DFT results

MoSTe (R3m), +1% biaxial strain in the (0001) plane by LDA -> calculated direct band gap 1.313 eV
Ba1 Ge4 Ni2 Ru2 Sr1 (No. 21), with the lattice vectors of BaCaNi₂Ru₂Ge₄ by r2SCAN (remark: without LO-TO splitting) -> top zone-centre optical mode 291 cm⁻¹
K1 Lu1 Po2 (No. 194) by HSE06 -> calculated bandgap 1.83 eV
Co-Ni-Al compound Co₂NiAl (No. 123) by BEEF-vdW -> calculated bandgap 0.00 eV
Ca2CuO2F2 (I4/mmm) by vdW-DF2 -> cell volume per atom 13.7 A^3/atom
RuO₄ (ruthenium tetroxide) (No. 15) by HSE06+D3 (remark: without LO-TO splitting) -> top zone-centre optical mode 1036 cm⁻¹
Mo1 Na2 O2 Se2 (No. 15), with the lattice vectors of Na₂MoO₂S₂ by r2SCAN -> wavenumber of the lowest-lying optical phonon at the Brillouin zone centre (negative if imaginary) 26.22 cm⁻¹
Hf-Ni-Ga compound Hf₂NiGa (No. 123) by r²SCAN+rVV10 -> D(E) averaged from about 0.2 eV below to about 0.2 eV above E_F 0.797 states/eV per atom, average Fermi velocity 3.315 10⁵ m/s
titanium hafnium nitride Ti₂HfN₃ (No. 71) by r2SCAN -> calculated density 8.511 g/cc, average distance from each atom to its closest neighbor 2.139 Å, unit-cell edge length a 3.078 Å, b-axis lattice constant 4.346 Å, c-axis lattice parameter 9.223 Å, mean bond length between the Hf site and its 6 nearest neighbours 2.191 Å
As1 Ba2 Cs2 Sb1 (No. 99), at a pressure of 2 GPa by HSE06 -> calculated direct band gap 1.729 eV
Ge1 Li2 Te4 Zn1 (No. 121) by r2SCAN -> calculated density 4.657 g/cc, average distance from each atom to its closest neighbor 2.645 Å, unit-cell edge length a 6.052 Å, c-axis lattice parameter 12.89 Å, mean bond length between the Te site and its 4 nearest neighbours 2.679 Å
SrGeF₆ (strontium hexafluorogermanate) (No. 225), +2.4% (111) biaxial strain by r²SCAN+SOC -> calculated bandgap 7.21 eV
calcium iron oxide CaFeO₂ (No. 12) by PBEsol -> cell volume per atom 11.2 A^3/atom; vs expt.: CaFeO2 (P4/mmm): volume 12.69 Å³/atom (diffraction)
AgGaP2Se2S4 (P1) by r²SCAN+D3(BJ) -> m_e* 0.31 m0
strontium magnesium telluride SrMgTe₂ (No. 166) by HSE06 (remark: doubtful: it includes the strain energy of another functional's geometry) -> E_f -1.42 eV atom⁻¹
Cd5 S2 Se3 (No. 44) by PBEsol -> E_f -0.60 eV atom⁻¹
lithium titanium carbide LiTi₂C (No. 160) by HSE12 -> calculated bandgap 0.00 eV
BeMg3SeTeS2 (Cm), +1.6% uniaxial strain along [010], other dimensions held by HSE06 -> calculated bandgap 3.43 eV
Hf2SiO (P63/mmc), +1% biaxial strain in the (0001) plane by HSE06 -> wavenumber of the lowest-lying optical phonon at the Brillouin zone centre (negative if imaginary) 58.99 cm⁻¹
Ga2 S1 Te1 (No. 160) by LDA -> wavenumber of the lowest-lying optical phonon at the Brillouin zone centre (negative if imaginary) 73.58 cm⁻¹
cubic perovskite BaMoO₃ (No. 221), -0.5% [001] uniaxial strain by HSE06 -> calculated bandgap 0.00 eV
rubidium silver antimonide Rb₃Ag₃Sb₂ (No. 166) by PBEsol -> m_e* 0.30 m0
Mn-Fe-Ni compound MnFe₂Ni (No. 139), -1% (001) biaxial strain by HSE12s (remark: doubtful: it relaxed to a cell whose proportions differ from the given one's by over 8%) -> cell volume per atom 14.4 A^3/atom
Lu2C3N6 (R-3c), +0.8% uniaxial strain along [1-100] by r2SCAN -> static dielectric constant κ 8.4
F2 I1 Rb1 (No. 194) by HSE06 (remark: without LO-TO splitting) -> top zone-centre optical mode 474 cm⁻¹
Ba1 I1 Li1 O6 Sr1 (No. 146) by PBEsol -> m_e* 0.61 m0
hafnium gallium silicide Hf₄GaSi (No. 97) by vdW-DF-cx -> D(E) averaged from about 0.2 eV below to about 0.2 eV above E_F 0.712 states/eV per atom
Sn3ZnO4 (Amm2), -2% biaxial strain in the (001) plane by MACE-MPA-0+D3(BJ) (machine-learned potential) -> strain energy 5.836 meV/atom, average in-plane stress (tensile positive) -2.606 GPa
magnesium zinc oxide Mg₃ZnO₄ (No. 215), at a pressure of 4 GPa by r2SCAN -> cell volume per atom 11.5 A^3/atom
MgHg2Se3 (Cmc21) by r2SCAN -> m_e* 0.08 m0
L12 TiAl3 (Pm-3m), +1% biaxial strain in the (001) plane, other dimensions held by PBEsol (remark: without LO-TO splitting) -> top zone-centre optical mode 342 cm⁻¹
CaCd2As2 (I4/mmm), on the lattice of CaAg2As2 by r2SCAN -> calculated bandgap 0.00 eV